crystal	symmetry	system	functional	result	measured
Fe13Mn3	P4/mmm	-	MEAM (force field)	elastic constant C44 114.9 GPa; Poisson's ratio (Hill average) 0.287; longitudinal speed of sound in a polycrystal 5.932 km/s; transverse speed of sound in a polycrystal 3.244 km/s; elastic Debye temperature 472.8 K	-
Hg2SSe	P3m1, No. 156	-	Stillinger-Weber (force field)	elastic constant C44 19.19 GPa; Poisson's ratio (Hill average) 0.340; longitudinal speed of sound in a polycrystal 3.313 km/s; transverse speed of sound in a polycrystal 1.631 km/s; elastic Debye temperature 182.8 K	-
Ge5Si7	P3m1, No. 156	-	Tersoff (force field)	elastic constant C44 48.63 GPa	-
Ba2F3Cl	R3m, No. 160	-	SevenNet-0 (machine-learned potential)	elastic constant C44 10.20 GPa; Poisson's ratio (Hill average) 0.312; longitudinal speed of sound in a polycrystal 3.644 km/s; transverse speed of sound in a polycrystal 1.907 km/s; elastic Debye temperature 217.1 K	-
cubic niobium nitride	-	at the lattice parameters of HfN	r2SCAN	elastic constant C44 66.35 GPa; Poisson's ratio (Hill average) 0.313; longitudinal speed of sound in a polycrystal 6.842 km/s; transverse speed of sound in a polycrystal 3.573 km/s; elastic Debye temperature 525.9 K	unstrained NbN (Fm-3m): C44 = 117 GPa (295 K, neutron scattering), Poisson's ratio = 0.26 (sound velocity), Debye temperature = 363 K (calorimetric, heat capacity); unstrained NbN (hexagonal epsilon-NbN, P63/mmc): longitudinal speed of sound = 8.77 km/s (ceramic, 300 K, ultrasonic interferometry), transverse speed of sound = 4.91 km/s (ceramic, 300 K, ultrasonic interferometry)
NiPtCo6Fe6	P4mm, No. 99	-	EAM (force field)	elastic constant C44 124.5 GPa; Poisson's ratio (Hill average) 0.340; longitudinal speed of sound in a polycrystal 5.349 km/s; transverse speed of sound in a polycrystal 2.632 km/s; elastic Debye temperature 390.4 K	-
CsCl-type rhodium aluminide	-	-	LDA	elastic constant C44 125.6 GPa; Poisson's ratio (Hill average) 0.296; longitudinal speed of sound in a polycrystal 6.576 km/s; transverse speed of sound in a polycrystal 3.542 km/s; elastic Debye temperature 502.4 K	-
Cd6Se5Te	R3, No. 146	-	bond-order (force field)	elastic constant C44 15.04 GPa; Poisson's ratio (Hill average) 0.339; longitudinal speed of sound in a polycrystal 3.326 km/s; transverse speed of sound in a polycrystal 1.642 km/s; elastic Debye temperature 179.7 K	-